* monoclinic AuCdP$_3$ [C2/m], (010) plane strained biaxially by -1%: PBE+D3(BJ) (remark: doubtful: it includes the strain energy of another functional's geometry) elastic strain energy 2.248 meV/atom
* monoclinic Ti$_2$VS$_2$Se$_4$ [C2/m]: PBE+D3(BJ) average volume per atom 19.0 Å3/atom
* orthorhombic WZrSi$_2$ [Pmmm], at p = 9 GPa: DFT (LDA) near-Fermi-level density of states (DOS, window half-width ≈ 0.2 eV) 0.546 states/eV per atom, average Fermi velocity 5.539 10⁵ m/s
* rhombohedral CdAu$_4$La$_2$Ge [R-3m], (10-10) plane strained biaxially by +0.8%: PET-OMat-S (machine-learned potential) average volume per atom 23.7 Å3/atom
* monoclinic PdPt$_3$GeSi$_3$ [Pm]: MACE-MPA-0 (machine-learned potential) (remark: without LO-TO splitting) ω$_{max}$(Γ) 346 cm-1
* Hf2Nb2Mo2C5 [Cm], +1.6% biaxial strain in the (001) plane: DFT (LDA) near-Fermi-level density of states (DOS, window half-width ≈ 0.4 eV) 0.364 states/eV per atom
* GeF2 [Pnma], +0.75% biaxial strain in the (001) plane: PBE+D3(BJ) distance from Ge to its farthest first-shell neighbor 1.994 Å, strain perpendicular to the (001) plane -0.612 %
* InGa2AlO6 [Cm]: SevenNet-l3i5 (machine-learned potential) incompressibility 139 GPa
* orthorhombic Co$_2$Fe$_4$Mn [Fmm2], (001) plane strained biaxially by +1.6%: DFT-PBE average volume per atom 11.6 Å3/atom
* monoclinic PdPtGeSi [Pm]: PET-OMAD-S (machine-learned potential) ΔE$_f$ -0.60 eV atom⁻¹
* cubic K$_2$Te [Fm-3m]: DFT-PBE Poisson's ratio ν$_H$ in the Hill approximation 0.275, longitudinal sound velocity v$_l$ (polycrystalline) 2.985 km/s, polycrystalline shear wave velocity 1.662 km/s, Debye characteristic temperature from elastic data 153.1 K
* rhombohedral In$_2$Y$_3$N$_5$ [R-3m]: DFT-r2SCAN ΔE$_f$ -1.16 eV atom⁻¹
* trigonal CrNbCN [P3m1], (11-20) plane strained biaxially by +1%: DFT-PBE near-Fermi-level density of states (DOS, window half-width ≈ 0.2 eV) 0.218 states/eV per atom, elastic strain energy 3.908 meV/atom, mean in-plane stress (negative in compression) 6.574 GPa
* ZnO [F-43m]: rigid-ion Morse (force field) polycrystalline shear modulus in the Voigt-Reuss-Hill approximation 37.99 GPa, aggregate Young's modulus Y (VRH) 105.2 GPa, elastic constant C$_{11}$ 171.9 GPa, elastic constant C$_{12}$ 141.4 GPa, elastic constant C$_{44}$ 68.87 GPa; vs lab value: ZnO (P63mc): Young's modulus = 120 GPa (303 K); ZnO (zincite, P63mc): shear modulus = 44.2 GPa (polycrystal, 298 K, 99% dense, ultrasonic interferometry)
* rhombohedral In$_6$Se [R-3m]: DFT-PBEsol (remark: without LO-TO splitting) ω$_{max}$(Γ) 204 cm-1
* cubic ordered AlSb$_{0.25}$As$_{0.75}$ [P-43m], biaxially strained by +1.5% in the (001) plane, cell otherwise fixed: DFT-PBEsol elastic strain energy 4.842 meV/atom, mean in-plane stress (negative in compression) 2.100 GPa
* orthorhombic ordered Sn$_{0.5}$Ge$_{0.5}$S$_{0.5}$Se$_{0.5}$ [Pmc2$_1$]: DFT (LDA) ΔE$_f$ -0.39 eV atom⁻¹
* monoclinic MoTiNb$_2$O$_8$ [Cm]: HSE06+D3(BJ)-ATM (remark: not the ground state) maximum local spin moment 1.121 Bohr magnetons
* monoclinic ordered Ga$_{0.625}$Al$_{0.375}$N [Cm], (001) plane strained biaxially by -2.4%: DFT-PBE electron effective mass m* 0.23 mₑ
* tetragonal CuPbTe$_2$ [P4/mmm]: DFT-PBEsol (remark: doubtful) near-Fermi-level density of states (DOS, window half-width ≈ 0.2 eV) 0.626 states/eV per atom, average Fermi velocity 5.301 10⁵ m/s
* alpha-Ga2O3 [R-3c], -2% uniaxial strain along [0001]: DFT (LDA) average volume per atom 9.5 Å3/atom; vs lab value: unstrained Ga2O3 (C2/m): volume = 10.44 Å³/atom (273 K, diffraction)
* rhombohedral ScY$_3$O$_6$ [R3]: DFT (LDA) electron effective mass m* 0.69 mₑ
* rock-salt InN, fixed ZrN cell: DFT-PBEsol calculated electronic band gap 0.49 eV; vs lab value: unstrained InN (P63mc): band gap = 0.68 eV (300 K, direct)
* tetragonal ordered Ba$_{0.5}$Sr$_{0.5}$TiO$_3$ [P4/mmm], +1% [001] uniaxial strain: PBE0 calculated electronic band gap 3.97 eV; vs lab value: Ba0.5Sr0.5TiO3 (alloy, Pm-3m): optical gap = 3.05 eV (film, spin-coated at 5500 rpm on Si, annealed at 850 C, Tauc plot from reflectance)
* monoclinic MnSb$_2$S$_4$, (001) plane strained biaxially by -0.75%: r²SCAN+rVV10 lattice parameter along the a axis 12.47 Å, b 3.773 Å, unit-cell parameter c 15.17 Å, crystal density 4.335 g cm⁻³, mean nearest-neighbour distance 2.514 Å, d$_{min}$(Mn–first shell) 2.501 Å; vs lab value: MnSb2S4 (C2/m): a = 12.747, b = 3.799, c = 15.106 Å (single crystal, single-crystal X-ray diffraction, on the paper's own axes); unstrained MnSb2S4 (Pnma): density = 4.512 g/cm³ (single crystal, 295 K, X-ray density, single-crystal X-ray diffraction)
* rock-salt KCl [Fm-3m]: DFT-PBE Poisson's ratio ν$_H$ in the Hill approximation 0.263, longitudinal sound velocity v$_l$ (polycrystalline) 3.889 km/s, polycrystalline shear wave velocity 2.204 km/s, Debye characteristic temperature from elastic data 228.6 K; vs lab value: Poisson's ratio = 0.29 (rocksalt), longitudinal speed of sound = 3.945 km/s (rock salt, 295 K, Hill average from single-crystal elastic constants, ultrasonic pulse), transverse speed of sound = 2.18 km/s (sylvite, isotropic polycrystalline average), Debye temperature = 235 K (limit as T approaches 0 K)
* orthorhombic ordered Ca$_{0.5}$Ba$_{0.5}$SnO$_3$ [Amm2], at p = 8 GPa: DFT-PBE average volume per atom 13.4 Å3/atom
* tetragonal ordered InAs$_{0.6}$Sb$_{0.4}$ [I-4m2]: MACE-MPA-0 (machine-learned potential) average volume per atom 32.2 Å3/atom
* klockmannite CuSe [P6$_3$/mmc]: revPBE near-Fermi-level density of states (DOS, window half-width ≈ 0.4 eV) 0.413 states/eV per atom
* monoclinic In$_2$Cd$_3$GeO$_8$ [Cm]: PBE+D3 calculated smallest valence-to-conduction band gap at the same k-point 0.555 eV
* tetragonal ZnGeO$_2$ [P4/nmm]: rVV10 (remark: without LO-TO splitting) ω$_{max}$(Γ) 573 cm-1
* rhombohedral ordered AlP$_{0.5}$As$_{0.5}$ [R3m], -0.75% [11-20] uniaxial strain: PBE+D4 calculated smallest valence-to-conduction band gap at the same k-point 2.226 eV